Computed values

Crystal & Space group & Case & measured & Functional & Remark & Result \\
\hline
V4Zn5 & I4/mmm & +1.6% biaxial strain in the (001) plane & - & WC & - & theoretical band gap 0.00 eV \\
GeSi2 & P-3m1, trigonal & (0001) biaxial strain, ε = +1.2% & - & PBEsol & - & volume 21.2 Å³/atom \\
trigonal Te & P3121 & - & - & PBEsol+D3(BJ) & - & lowest optical phonon at the zone centre (negative if imaginary) 80.06 cm⁻¹ \\
MnMgOS & Cm & - & - & PBE & - & mean distance from the Mg site to its first shell of neighbours 1.936 Å \\
L12 Ag3In & - & - & volume 17.79 Å³/atom (diffraction) & WC & - & volume 17.9 Å³/atom \\
NbMoAl4 & F222, orthorhombic & at a pressure of 15 GPa & - & PBE & - & volume 14.7 Å³/atom \\
GaBN2 & Pmm2, orthorhombic & - & - & r2SCAN+rVV10 & - & volume 11.1 Å³/atom \\
2H-tungsten diselenide & - & (0001) biaxial strain, ε = -1% & unstrained WSe2 (P63/mmc): highest zone-centre phonon 310 cm⁻¹ (resonant Raman scattering) & LDA & without LO-TO splitting & highest zone-center phonon 313 cm-1 \\